Computed values

In the lab, In2S3 (R-3c) at ambient pressure shows a volume of 21.83 Å³/atom (diffraction). With r2SCAN+rVV10, we obtain for In2S3 in R-3c (at 4 GPa) an average volume per atom of 21.1 Å3/atom.
As measured, unstrained InRh (Pm-3m) has a volume of 16.32 Å³/atom (diffraction). With LDA, we obtain for CsCl-type InRh (biaxially strained by -3% in the (001) plane) an average volume per atom of 15.8 Å3/atom.
Calculations on monoclinic Ca$_2$Cd$_3$Se$_4$Te in Cm, #8 with optB88-vdW yield an average volume per atom of 26.1 Å3/atom.
Calculations on Cs2NaInBr6 in Fm-3m with MS-B86bl yield an average volume per atom of 38.4 Å3/atom.
With MACE-MPA-0+D3(BJ) (machine-learned potential), we obtain for lithium niobate-type zinc metagermanate an average volume per atom of 9.7 Å3/atom.
Calculations on rhombohedral C$_5$N$_4$ in R3c, #161 (under 0.5 GPa) with r2SCAN+D4 yield an average volume per atom of 13.6 Å3/atom.
With OFR2, we obtain for orthorhombic CuNiRhZr in Pmmm, #47 an average volume per atom of 13.8 Å3/atom.
Measurements on VP (P63/mmc) find a volume of 13.62 Å³/atom (diffraction). With PBEsol, we obtain for tetragonal vanadium monophosphide (VP) in I4$_1$md, #109 an average volume per atom of 12.9 Å3/atom.
Calculations on tetragonal indium orthoarsenate (InAsO$_4$) in I$\bar{4}$, #82 with HSE06 yield an average volume per atom of 19.9 Å3/atom.
Calculations on In3Ga3Sb4As2 in P3m1 with PET-MAD-S 1.6+D3(BJ) (machine-learned potential) yield an average volume per atom of 29.3 Å3/atom.
Calculations on cubic HPTi in F$\bar{4}$3m, #216 with r2SCAN yield an average volume per atom of 14.2 Å3/atom.
Calculations on monoclinic CTaW in Cm, #8 with PBEsol yield an average volume per atom of 12.9 Å3/atom.
With PBEsol, we obtain for monoclinic ClHfS$_2$Tl in P2$_1$/m, #11 an average volume per atom of 25.5 Å3/atom.
Calculations on trigonal Al$_2$As$_3$B in P3m1, #156 with BLYP yield an average volume per atom of 21.7 Å3/atom.
With r2SCAN, we obtain for Rb2KAu3Bi2 in R-3m (at 3 GPa) an average volume per atom of 30.0 Å3/atom.
With r2SCAN+D4, we obtain for tetragonal BaMg in P4/mmm, #123 an average volume per atom of 41.6 Å3/atom.
When KNO3 (R3m) is measured, the volume is 15.92 Å³/atom (diffraction). With vdW-DF-cx, we obtain for rhombohedral nitrate of potash (KNO$_3$) in R32, #155 an average volume per atom of 17.0 Å3/atom.
Calculations on tetragonal AsOScZn in P4/nmm, #129 with PBEsol yield an average volume per atom of 15.1 Å3/atom.
With r2SCAN, we obtain for tetragonal CuMg$_4$Si in I422, #97 an average volume per atom of 18.4 Å3/atom.
With HSE06, we obtain for Ti7MnGe4 in C2/m (-0.8% biaxial strain in the (001) plane) an average volume per atom of 15.2 Å3/atom.
With BEEF-vdW, we obtain for tetragonal Au$_2$PtY in I4/mmm, #139 an average volume per atom of 19.6 Å3/atom.
With r2SCAN, we obtain for trigonal C$_4$Hf$_2$MoSi in P3m1, #156 (uniaxial strain ε = +1.5% along [1$\bar{1}$00]) an average volume per atom of 13.7 Å3/atom.
Calculations on HfTiGe2Si2 in C2 with r2SCAN yield an average volume per atom of 15.9 Å3/atom.
Experiment gives GaAs (F-43m) a volume of 22.59 Å³/atom (diffraction). With LAK, we obtain for wurtzite GaAs in P63mc an average volume per atom of 23.9 Å3/atom.
Calculations on Ir3Rh in P4/mmm with SevenNet-0 (machine-learned potential) yield an average volume per atom of 14.5 Å3/atom.
Calculations on hexagonal Ag$_3$Au$_2$Mg$_3$ in P$\bar{6}$2m, #189 with PBEsol yield an average volume per atom of 17.7 Å3/atom.
Calculations on CdMg4O5 in I-4m2 with LDA yield an average volume per atom of 12.5 Å3/atom.
Calculations on AlGa3Se4 in C2 with HSE06 yield an average volume per atom of 24.2 Å3/atom.
Calculations on tetragonal LiMgY$_2$ in P4mm, #99 with AM05 yield an average volume per atom of 26.2 Å3/atom.
With HSE06, we obtain for tetragonal BeGe$_2$MgP$_4$ in I$\bar{4}$, #82 an average volume per atom of 19.6 Å3/atom.
Calculations on monoclinic Sc$_2$SeTe$_2$ in Cc, #9 with HSE06 yield an average volume per atom of 28.2 Å3/atom.
With PBEsol, we obtain for orthorhombic AlBGaN$_3$ in Imm2, #44 an average volume per atom of 9.1 Å3/atom.